formula	symmetry	system	functional	remark	top zone-centre optical mode [cm⁻¹]	measured
BaLa$_2$Zn$_2$	Cmmm	-	r2SCAN	without LO-TO splitting	164	-
Ba2BiInS5	Cmc21	-	PET-MAD-S 1.6 (machine-learned potential)	without LO-TO splitting	340	-
Ga$_2$AlP$_3$	Cmc2$_1$	-	PBEsol	without LO-TO splitting	432	-
NiCu3	Pm-3m	-	HSE06	without LO-TO splitting	250	-
HfZrSnSe6	R3	-	rVV10	without LO-TO splitting	220	-
Ga6N2P2SbAs	P1	on the lattice of Al6N2P2SbAs	PBEsol	without LO-TO splitting	596	-
Ca$_3$S$_2$Te	P$\bar{3}$m1	-	PET-OMat-S (machine-learned potential)	without LO-TO splitting	283	-
yttrium(III) telluride	R$\bar{3}$c	-	r2SCAN	without LO-TO splitting	184	-
titanium difluoride	R3m	-	r2SCAN+D3(BJ)	without LO-TO splitting	585	-
LiInSSe	I2$_1$2$_1$2$_1$	-	r2SCAN+D3(BJ)	without LO-TO splitting	374	-
As4Se5	P21/m	at 3 GPa	r2SCAN+D3(BJ)	without LO-TO splitting	261	-
TiCo$_2$Al$_2$	I4/mmm	-	MACE-MPA-0 (machine-learned potential)	doubtful: it relaxed to a cell whose proportions differ from the given one's by over 8%; without LO-TO splitting	316	-
Bi$_3$O$_4$Cl	P4/mmm	-	LDA	without LO-TO splitting	509	-
B20 RuGe	P2$_1$3	-1% uniaxial strain along [111]	PBEsol	without LO-TO splitting	308	-
VPd$_2$Zn	P4/mmm	on the lattice of VNi2Zn	r2SCAN	without LO-TO splitting	370	-
10H-zinc sulfide	P6$_3$mc	+1.5% biaxial strain in the (11-20) plane	r2SCAN	without LO-TO splitting	334	unstrained ZnS (F-43m): highest zone-centre phonon 277.5 cm⁻¹ (16 K, Raman scattering)
In$_2$AlBP$_4$	Amm2	-	PBEsol	without LO-TO splitting	595	-
Cs$_2$BaSn$_2$Te$_4$	C2/m	-	optB88-vdW	without LO-TO splitting	147	-
Ag$_2$CdSnSe$_2$Te$_2$	Fmm2	-	r2SCAN	without LO-TO splitting	206	-
Al2RuPd	Fm-3m	on the lattice of Hf2RuPd	PET-OMAD-S (machine-learned potential)	without LO-TO splitting	194	-
IBr	P21/c	at 3 GPa	HSE06+D3(BJ)	without LO-TO splitting	251	-
RbIF2	P63/mmc	-	LDA	without LO-TO splitting	483	-
CaCo2Ge2	I4/mmm	-	HSE06	without LO-TO splitting	315	-
ZnCdSn$_3$O$_8$	Cm	+1.5% uniaxial strain along [010]	PBEsol	without LO-TO splitting	644	-